Calculated properties

crystal; symmetry; case; expt.; functional; remark; calculated smallest direct band-gap energy E_g,dir [eV]
TlGaTe2; I4/mcm; -; -; r2SCAN+rVV10, corrected for spin-orbit coupling; -; 0.55
cubic double perovskite TaYBa2O6; -; -; band gap 4.6 eV (powder, diffuse reflectance); BLYP; -; 3.45
NbS2Cl2; C2/m; -; -; r2SCANh; -; 2.42
half-Heusler SnPtTi; F-43m, #216; -; -; HSEsol; -; 2.25
calcite-type FeBO3; R-3c; on the r2SCAN+U structure; -; mBJ; -; 2.84
brannerite-type V2MgO6; C2/m, #12; -; -; revTPSS; -; 2.64
zinc-blende AlP; F-43m; -; smallest direct gap 3.62 eV (zincblende, 300 K, excitonic gap, photoluminescence); vdW-DF-cx; -; 3.22
alpha-TaBiO4; -; single point on the r2SCAN geometry; TaBiO4 (P-1): band gap 2.77 eV (powder, UV-visible diffuse reflectance); HSE06 with spin-orbit coupling; -; 4.19
geversite (PtSb2); -; -; smallest direct gap 0.4 eV; r2SCAN0; -; 1.00
skutterudite Ru4CeP12; -; single point on the r2SCAN geometry; optical gap 0.2 eV (filled skutterudite, optical); HISS; -; 0.29
VNdO4; I41/amd, #141; single point on the r2SCAN geometry; optical gap 3.72 eV (zircon, single crystal, 298 K, UV-vis absorption); CAM-B3LYP; 4f levels left out; 7.66
zinc-blende ZnSe; F-43m; -; band gap 2.6 eV (300 K); optB88-vdW; -; 1.04